Calculations on GeSi9 [Cm] with HSE06@PBE yield a calculated lowest direct bandgap of 1.516 eV. As measured, CdI2 (P63mc) has a smallest direct gap of 3.8 eV (at an unstated temperature, by optical reflectivity, on a single crystal). With HSE, we obtain for 4H-CdI2 a calculated lowest direct bandgap of 3.194 eV.